In3Al4P4As3 (R3m) was studied in hybrid DFT (HSE06), where its calculated smallest valence-to-conduction band gap at the same k-point equals 1.499 eV. Zr2N2Te (P63/mmc) was studied in hybrid DFT (HSE06), where its lowest zone-center optical phonon frequency (negative if imaginary) equals 69.41 cm⁻¹. the Pd-In compound Pd5In (R32) (on the lattice of Ag5In) was studied in DFT (r2SCAN), where its electron-phonon resistivity at 300 K equals 15.7 uOhm cm. potassium tantalum niobium oxide (K3Ta2NbO9) (Cmmm) was studied in hybrid DFT (HSE06), where its calculated smallest valence-to-conduction band gap at the same k-point equals 3.537 eV. B2AsSb (R3m) was studied in DFT-PBEsol, where its calculated smallest valence-to-conduction band gap at the same k-point equals 1.132 eV. Within MACE-MPA-0 (machine-learned potential), the Ir-Zn compound Ir3Zn (P-6m2) is found to have a bulk modulus B of 293 GPa. Al3BP3As (Pmm2) (-0.5% biaxial strain in the (001) plane) was studied in DFT (r2SCAN), where its longest B bond length in the first coordination shell equals 2.143 Å and its perpendicular strain ε⊥ along the (001) normal equals 0.392 %. titanium telluride (TiTe3) (P4/mmm) was studied in hybrid DFT (HSE06) (remark: without LO-TO splitting), where its highest-frequency Γ mode without LO–TO splitting equals 174 cm⁻¹. Ru2Al3 (I4/mmm) was studied in DFT-PBEsol, where its density of electronic states g(E) within roughly 0.2 eV on either side of the Fermi level equals 0.276 states/eV per atom. titanium tin carbide (TiSn2C3) (P63mc) was studied in PET-MAD-S 1.6+D3(BJ) (machine-learned potential), where its bulk modulus B equals 148 GPa. CaPd2Sn (C2/m) was studied in MACE-MPA-0 (machine-learned potential), where its volume per atom equals 21.6 Å³ per atom. Na2PtS2 (Immm) was studied in DFT (LDA), where its E_form equals -0.94 eV per atom. silver aluminum sulfide (AgAlS2) (P3m1) (+3% biaxial strain in the (0001) plane, other dimensions held) was studied in PET-MAD-S 1.6 (machine-learned potential), where its strain energy equals 18.32 meV per atom and its ⟨σ∥⟩ (tension positive) equals 4.987 GPa. Within DFT (r2SCAN), the Ti-Mn-Fe compound Ti3MnFe2 (P4/mmm) is found to have a density of electronic states g(E) within roughly 0.2 eV on either side of the Fermi level of 0.398 states/eV per atom, a spin polarization near the Fermi level of -55.45 % and a max. atomic spin moment ms of 1.418 Bohr magnetons. magnesium yttrium oxide (MgY2O4) (Cmcm) was studied in DFT (r2SCAN), where its average electron effective mass equals 0.94 mₑ. barium yttrium oxide (Ba2YO4) (I4/mmm) (on the lattice of Ba2InO4) was studied in DFT (r2SCAN), where its mean nearest-neighbor separation equals 2.249 Å and its average Y-site bond length (6 nearest neighbors) equals 2.155 Å. Within hybrid DFT (HSE06), BaCdOPo (P63mc) (+1.5% biaxial strain in the (10-10) plane) is found to have a calculated smallest valence-to-conduction band gap at the same k-point of 1.357 eV. Within hybrid DFT (HSE06), BaMoPO6 (P312) (remark: not the ground state) is found to have a volume per atom of 13.6 Å³ per atom. As measured, unstrained BP (F-43m) has a volume of 11.68 Å³/atom (diffraction). zinc-blende BP (F-43m) (-1% uniaxial strain along [110]) was studied in DFT-PBEsol, where its volume per atom equals 11.5 Å³ per atom. Within PET-OMat-S (machine-learned potential), the Ti-Ru-Ni-Al compound Ti2Ru4NiAl3 (P4mm) is found to have a volume per atom of 13.8 Å³ per atom. Na2MgGeTe4 (I-42m) was studied in DFT-PBEsol, where its volume per atom equals 28.5 Å³ per atom. Within hybrid DFT (HSE06), the Ru-Cu-Al compound RuCuAl6 (Fm-3m) is found to have a volume per atom of 14.4 Å³ per atom. Mg3ZnO4 (Cmmm) (at 8 GPa) was studied in DFT-PBEsol (remark: without LO-TO splitting), where its highest-frequency Γ mode without LO–TO splitting equals 589 cm⁻¹. Hf2SnS2Se4 (P3m1) (+1% uniaxial strain along [11-20]) was studied in r2SCAN+D3(BJ) (remark: without LO-TO splitting), where its highest-frequency Γ mode without LO–TO splitting equals 329 cm⁻¹.